Simulation summary

We ran PBEsol on Sn3PbO8 (Pm) and found that its longitudinal sound velocity vl (polycrystalline) is 4.843 km s⁻¹, its transverse sound velocity vt of the polycrystalline aggregate is 2.575 km s⁻¹ and its θD from the mean sound velocity is 372.9 K. When MgCdZn2Te4 (P-4m2) is calculated with mTASK, the electron effective mass is 0.18 m0. When ε-ZrH2 (I4/mmm) is calculated with PET-OMAD-S (machine-learned potential), the atomic volume is 8.9 Å³/atom. In experiments on ZrH2 (I4/mmm), the volume is 9.09 Å³/atom (diffraction). We ran HSE06 on K2Li2ZrSe4 (C2/m) and found that its formation energy per atom is -1.48 eV per atom. When SnSi2P3 (P1) is calculated with rVV10 (remark: doubtful: the gap is so narrow that the bands may be crossed or inverted), the calculated energy band gap is 0.14 eV. We ran HSE06 on FeSbO4 (Cmmm) and found that its atomic volume is 11.1 Å³/atom. When Hf6NiGe2 (P-62m) is calculated with HSE06, the bulk modulus is 139 GPa. We ran r²SCAN on Ag2PbCdCl6 (R3) and found that its calculated energy band gap is 3.09 eV. When ZrTi4HfN6 (P3m1) is calculated with r2SCAN+SOC (remark: doubtful: it includes the strain energy of another functional's geometry), the formation energy per atom is -1.90 eV per atom. When delta-Pd2Al3 (P-3m1) (+2% equibiaxial strain in (11-20)) is calculated with PET-OMat-S (machine-learned potential) (remark: without LO-TO splitting), the maximum zone-center phonon frequency (no LO-TO splitting) is 308 cm⁻¹. When D022 TaAl3 (I4/mmm) is calculated with PBEsol, the atomic volume is 15.6 Å³/atom. As measured, it has a volume of 15.75 Å³/atom (293 K, diffraction). We ran HSE06 on RbCa2Cl5 (Immm) (shear strain of +2.4% between the [010] and [100] directions) and found that its average nearest-neighbor distance is 2.862 Å, its shortest bond length from Ca to its first coordination sphere is 2.711 Å and its maximum distance from Ca to its first-shell neighbors is 2.882 Å. When Ca3Pt4Zn (I4/mmm) is calculated with PBEsol, the N(E) within ~0.2 eV of EF is 0.302 states/eV per atom, the Voigt–Reuss–Hill shear modulus is 28.57 GPa, the aggregate Young's modulus Y (VRH) is 78.37 GPa, the elastic modulus C11 is 134.5 GPa, the elastic modulus C12 is 64.47 GPa and the elastic modulus C13 is 97.73 GPa. When VS2 (R3m) (-3.6% [1-100] uniaxial strain) is calculated with LDA (remark: doubtful; without LO-TO splitting), the maximum zone-center phonon frequency (no LO-TO splitting) is 428 cm⁻¹. In the lab, unstrained VS2 (P-3m1) shows a highest zone-centre phonon of 390 cm⁻¹ (powder, 5 K, far-infrared absorption in a CsI pellet). We ran PBEsol on Hf2S (P63/mmc) (+1.2% biaxial strain in the (10-10) plane) and found that its atomic volume is 19.1 Å³/atom. When KIrS2 (R3m) (-1.5% [0001] uniaxial strain) is calculated with LDA (remark: without LO-TO splitting), the maximum zone-center phonon frequency (no LO-TO splitting) is 363 cm⁻¹. When Na2MnSnCl6 (R3) is calculated with HSE06, the magnetic moment per atom is 0.50 μB per atom. When Ga7As6P (I-4m2) is calculated with PET-MAD-S 1.6+D3(BJ) (machine-learned potential), the Voigt–Reuss–Hill shear modulus is 42.17 GPa, the aggregate Young's modulus Y (VRH) is 104.6 GPa, the elastic modulus C11 is 131.6 GPa, the elastic modulus C12 is 21.84 GPa, the elastic modulus C13 is 47.98 GPa and the elastic modulus C33 is 105.5 GPa. We ran r²SCAN on GaAl4N2As3 (R3m) (+1.5% biaxial strain in the (0001) plane, other dimensions held) (remark: without LO-TO splitting) and found that its maximum zone-center phonon frequency (no LO-TO splitting) is 712 cm⁻¹. When Rb2HfClBr5 (I4mm) is calculated with r2SCAN+D3(BJ) (remark: doubtful), the electron effective mass is 1.30 m0. We ran HSE06 on BaCu2SiSe2Te2 (C2) and found that its ρ is 5.264 g/cm3, its average nearest-neighbor distance is 2.522 Å, its lattice parameter a is 9.525 Å, its lattice constant b is 8.933 Å, its unit-cell edge length c is 6.534 Å and its lattice angle β of the conventional cell is 126.8 °. We ran SevenNet-0+D3(BJ) (machine-learned potential) on β-GaS (P63/mmc) (+3% [11-20] uniaxial strain) and found that its lowest zone-center optical phonon frequency (negative if imaginary) is 25.78 cm⁻¹. When Hf2AgIn (P4/mmm) is calculated with HSE06, the calculated energy band gap is 0.00 eV. When Ga3AlN2P2 (Cm) (+1.5% uniaxial strain along [010], other dimensions held) is calculated with r²SCAN, the strain energy is 2.488 meV per atom and the applied uniaxial stress (σ > 0 for tension) is 3.436 GPa. When BaCuSn3 (I4mm) (-0.5% biaxial strain in the (100) plane) is calculated with optB88-vdW, the N(E) within ~0.2 eV of EF is 0.307 states/eV per atom, the strain energy is 0.221 meV per atom and the average in-plane normal stress (+ tensile, − compressive) is -0.228 GPa. When CsKLi2O2 (Cm) is calculated with MACE-MPA-0 (machine-learned potential) (remark: without LO-TO splitting), the maximum zone-center phonon frequency (no LO-TO splitting) is 634 cm⁻¹. When TaAgNi2 (I4/mmm) is calculated with HSE06, the calculated energy band gap is 0.00 eV. When YAuO2 (R-3m) is calculated with HSE06 (remark: doubtful: two programs disagree under PBEsol), the median energy of optical excitations is 8.090 eV. When delafossite CuGaO2 (R-3m) is calculated with r²SCAN (remark: without LO-TO splitting), the maximum zone-center phonon frequency (no LO-TO splitting) is 726 cm⁻¹. Experimentally, it has a highest zone-centre phonon of 729 cm⁻¹ (rhombohedral delafossite, Raman spectroscopy). We ran r2SCAN+rVV10 on α-SnS (Pnma) and found that its atomic volume is 24.6 Å³/atom. As measured, SnS (Pnma) has a volume of 24.54 Å³/atom (diffraction). We ran AM05 on SnZn4Se5 (I-4) (remark: doubtful: it includes the strain energy of another functional's geometry) and found that its formation energy per atom is -0.52 eV per atom. When Cd4S3Se (I4/mmm) is calculated with PBEsol (remark: without LO-TO splitting), the maximum zone-center phonon frequency (no LO-TO splitting) is 246 cm⁻¹.